Fe₃ScO₆ (C2/c, monoclinic) was studied in HSE06, where its volume equals 11 Å³ per atom.
Within r2SCAN+U, CuSiO₃ (P2₁/m, monoclinic) is found to have a volume of 11 Å³ per atom. As measured, CuSiO3 (R-3) has a volume of 15.50 Å³/atom (diffraction).
Rb₃SmSb₂ (Ibam, orthorhombic) (no spin) was studied in r2SCAN+rVV10, where its volume equals 46 Å³ per atom.
Within r2SCAN, ZrNF (F4̄3m, cubic) is found to have a volume of 12 Å³ per atom.
Within r2SCAN+U+rVV10, BiCoGaO₆ (P3̄1c, trigonal) is found to have a volume of 10 Å³ per atom.
Mg₃RhO₆ (Ia3̄, cubic) was studied in r2SCAN, where its volume equals 11 Å³ per atom.
Within r2SCAN, BaSr₂Be₆As₆ (P3̄1m, trigonal) is found to have a volume of 20 Å³ per atom.
Within r2SCAN, La₂MgO₄ (Pnma, orthorhombic) is found to have a volume of 17 Å³ per atom.
Th₂Mn₃Co (P6₃/mmc, hexagonal) was studied in r2SCAN, where its volume equals 19 Å³ per atom.
Within r2SCAN, RbCdInBi₂ (Cmme, orthorhombic) is found to have a volume of 36 Å³ per atom.
CuGeO₃ (P2₁/c, monoclinic) was studied in r2SCAN+U, where its volume equals 10 Å³ per atom. Experiment gives CuGeO3 (Pmma) a volume of 11.95 Å³/atom (diffraction).
ZrTaV₂Se₆ (P6₃, hexagonal) was studied in r2SCAN+rVV10, where its volume equals 21 Å³ per atom.
Ni₄Pd₅ (I4/mmm, tetragonal) was studied in r2SCAN, where its volume equals 13 Å³ per atom.
Within r2SCAN, Zn₂HfO₄ (Fd3̄m, cubic) is found to have a volume of 12 Å³ per atom.
Within r2SCAN, La2V2Ge3 (Cmmm) is found to have a volume of 22 Å³ per atom.
Within r2SCAN, Pt₄Ge (P4̄2₁c, tetragonal) is found to have a volume of 16 Å³ per atom.